DFT results

compound & space group & system & observed & functional & remark & result \\
\hline
Ba2 Cu1 Hg1 O4 & P4/mmm, no. 123 & Vac$_\text{Hg}^{×}$ defect, 32-atom cell, from the pure elements & - & PET-MAD-S 1.6 (machine-learned potential) & - & defect formation energy 1.74 eV \\
Hf1 Sn6 V6 & P6/mmm, no. 191 & (10$\bar{1}$1) surface, 4.1 Å film & - & r2SCAN meta-GGA & - & work function φ 4.50 eV \\
Cr2 Mn1 & P$\bar{3}$m1, no. 164 & (11$\bar{2}$0) surface, 9.8 Å film & - & DFT (PBEsol) & - & average DOS within approximately ±0.2 eV of the Fermi level 1.471 states/eV per atom \\
Sb2 Ti1 V5 & P$\bar{4}$m2, no. 115 & H$_\text{i}^{×}$ defect, 32-atom cell, from the pure elements & - & MACE-MPA-0 (machine-learned potential) & - & defect formation energy -0.39 eV \\
Al3 Fe1 Si2 & Pbcn, no. 60 & Zn$_\text{Si}$ defect, 1 in 8 & - & DFT (PBEsol) & doubtful: the average over energy may be far from the value at the Fermi level itself, and can even change the other way & average DOS within approximately ±0.4 eV of the Fermi level 0.311 states/eV per atom \\
Mo3Ir2Ni & Amm2 & - & - & BEEF-vdW & - & average DOS within approximately ±0.4 eV of the Fermi level 0.862 states/eV per atom \\
Cl1 Eu1 O3 Ti1 & - & (100)-oriented film, about 9 Å thick & - & vdW-DF2 & - & net magnetic moment μ 1.00 μB per atom \\
Ti2NbAl9 & Immm & (001) surface, 17.2 Å film & - & HSE06 hybrid DFT & - & computed band-gap energy 0.00 eV \\
CaAl2O4 & P21/m & Sc substituting for Ca, 1 in 4 & - & mTASK & - & net spin magnetization integrated over the cell 1 μ_B; maximum site-projected spin moment 0.851 μ_B \\
delafossite LaCuO$_2$ & - & As$_\text{Cu}$ defect, 1 in 8 & - & HSE06 hybrid DFT & doubtful: differences from other cells or methods may come from unequal k-meshes, smearings or other settings & maximum site-projected spin moment 0.463 μ_B \\
In3 Pt2 Sr1 & Cmcm, no. 63 & (110) surface, 6.7 Å film & - & r2SCAN+SOC & doubtful: it includes the strain energy of another functional's geometry & surface formation energy 0.72 J/m² \\
SrMn2Sb2 & P-3m1 & Ge substituting for Sb, 1 in 12 & - & r2SCAN meta-GGA & doubtful & net spin magnetization integrated over the cell 0.111 μ_B; maximum site-projected spin moment 4.365 μ_B \\
Ir1 Mo2 Rh1 & Pmm2, no. 25 & Rh$_\text{Mo}^{×}$ defect (site 1 of 2), 32-atom cell & - & optPBE-vdW & - & average DOS within approximately ±0.4 eV of the Fermi level 0.736 states/eV per atom \\
Ag1 Ga1 Te2 & I$\bar{4}$2d, no. 122 & As$_\text{Te}$ defect, 6.25% As & - & r2SCAN meta-GGA & - & lattice parameter along the a axis 6.328 Å; c-axis lattice parameter 12.07 Å; average distance from the dopant site to its 4 nearest neighbors 2.487 Å; ΔV/V (per-atom volumes) -1.635 % \\
Ga2Se3 & I41md & neutral Se-on-Ga antisite, 40-atom cell, Ga-rich & - & DFT (PBEsol) & - & defect formation energy 3.81 eV \\
Mo1 Se4 Ta1 & - & Vac$_\text{Se}^{×}$ defect (next to 1 Mo and 2 Ta) in a sheet, 36-atom cell & - & MS0 & - & average DOS within approximately ±0.4 eV of the Fermi level 0.386 states/eV per atom \\
CaZn3Ga & I4mm & (100) surface, 6.3 Å film & - & HSE06 hybrid DFT & - & work function φ 3.79 eV \\
Mo1 Ni3 Pt3 & P6$_3$/m, no. 176 & (0001) surface, 6.4 Å film & - & vdW-DF2 & - & average DOS within approximately ±0.2 eV of the Fermi level 0.983 states/eV per atom \\
ZrTiSn & P4/nmm & (001) surface, 7.7 Å film & - & HSE12 & - & average DOS within approximately ±0.2 eV of the Fermi level 0.427 states/eV per atom \\
Ag1 Ba1 In1 Mg2 & I4mm, no. 107 & O$_\text{i}^{×}$ defect, 45-atom cell & - & DFT-LDA & - & average DOS within approximately ±0.4 eV of the Fermi level 0.665 states/eV per atom \\
Ge8 Hf1 Mo23 & I$\bar{4}$m2, no. 119 & - & - & r2SCAN meta-GGA & - & lattice parameter along the a axis 9.896 Å; c-axis lattice parameter 9.906 Å \\
Pb2 S1 Se1 & P4mm, no. 99 & - & - & rVV10 & - & lattice parameter along the a axis 4.343 Å; c-axis lattice parameter 6.140 Å \\
VMnAl2 & F-43m & (110) surface, 12.4 Å film & - & DFT (PBEsol) & - & work function φ 4.65 eV \\
Co1 Cu1 Sn6 & R$\bar{3}$, no. 148 & - & - & BEEF-vdW & doubtful: it includes the strain energy of another functional's geometry & formation enthalpy 0.13 eV atom⁻¹ \\
O2 Sn1 & P6$_3$/mmc, no. 194 & - & O2 Sn1 (P42/mnm): volume 11.92 Å³/atom (diffraction) & HSE06 hybrid DFT & - & V/N 28.4 Å³/atom \\
Cu4 K1 S3 & P4/mmm, no. 123 & Vac$_\text{Cu}^{×}$ defect, 32-atom cell, from the pure elements & - & PET-MAD-S 1.6 (machine-learned potential) & - & defect formation energy 0.39 eV \\
B4 Co3 Ni1 & Pm, no. 6 & - & - & DFT (PBEsol) & - & formation enthalpy -0.44 eV atom⁻¹ \\
I2 Se2 Zr1 & - & Te$_\text{Se}$ defect (site 1 of 2) in a sheet, 1 in 12 & - & HSE06 hybrid DFT & - & lattice parameter along the a axis 7.385 Å; unit-cell parameter b 12.85 Å; thickness d from the bottommost to the topmost atom 4.587 Å; mean dopant–nearest-neighbour distance 2.494 Å; per-atom area change ΔA/A$_0$ 0.440 % \\
ZnS2C2O6F6 & R-3 & sheet, 2 layers & - & HSE06+D3 & - & cleavage energy 0.09 J/m² \\
Mo1 Ta2 Zn1 & P4/mmm, no. 123 & In$_\text{Zn}$ defect, 1 in 8 & - & SG4 & - & average DOS within approximately ±0.4 eV of the Fermi level 0.484 states/eV per atom \\
Al4 Ca1 & Fmmm, no. 69 & - & - & HISS & - & average DOS within approximately ±0.4 eV of the Fermi level 0.266 states/eV per atom \\
Ge2 Ni1 Pt1 Si2 Zr4 & Cm, no. 8 & - & - & PET-OMat-S (machine-learned potential) & - & isotropic shear modulus μ (Hill approximation) 72.24 GPa; E$_{Hill}$ 186.6 GPa; ω$_{max}$(Γ) of the simulation cell 397.5 cm-1; ΔH$_{mix}$ relative to Zr$_2$NiGeSi (C2/m) and Zr$_2$PtGeSi (C2/m) 6.185 meV atom⁻¹; Poisson's ratio from the Hill-averaged bulk and shear moduli 0.291; polycrystalline longitudinal sound velocity 5.554 km s⁻¹ \\